In the lab, LiBr (Fm-3m) shows a shear modulus of 14.7 GPa (rock salt, 300 K, Hill average of single-crystal elastic constants, ultrasonic pulse), a Young's modulus of 37.67 GPa (NaCl structure, polycrystal, 298 K, Voigt-Reuss-Hill average of single-crystal constants, from single-crystal elastic constants), a Poisson's ratio of 0.256 (298 K, isotropic value quoted from compiled elastic data), a C11 of 39.4 GPa (single crystal, 298 K) and a C12 of 18.8 GPa (rock salt, single crystal). At the B3LYP level, rock-salt LiBr shows a polycrystalline shear modulus G of 13.7 GPa, an orientation-averaged Young's modulus of 34.5 GPa, a ν$_{iso}$ of 0.263, an elastic stiffness coefficient c$_{11}$ of 34.8 GPa, an elastic stiffness coefficient c$_{12}$ of 19.0 GPa and an elastic stiffness coefficient c$_{13}$ of 19.0 GPa. Experimentally, KHF2 (I4/mcm) has a highest zone-centre phonon of 1450 cm⁻¹ (infrared absorption between 90 and 293 K). At the PET-MAD, harmonic, on a structure that the potential relaxed and DFT didn't level, alpha-KHF$_{2}$ (remark: without LO-TO splitting) shows a highest-frequency Γ mode without LO–TO splitting of 1504 cm-1.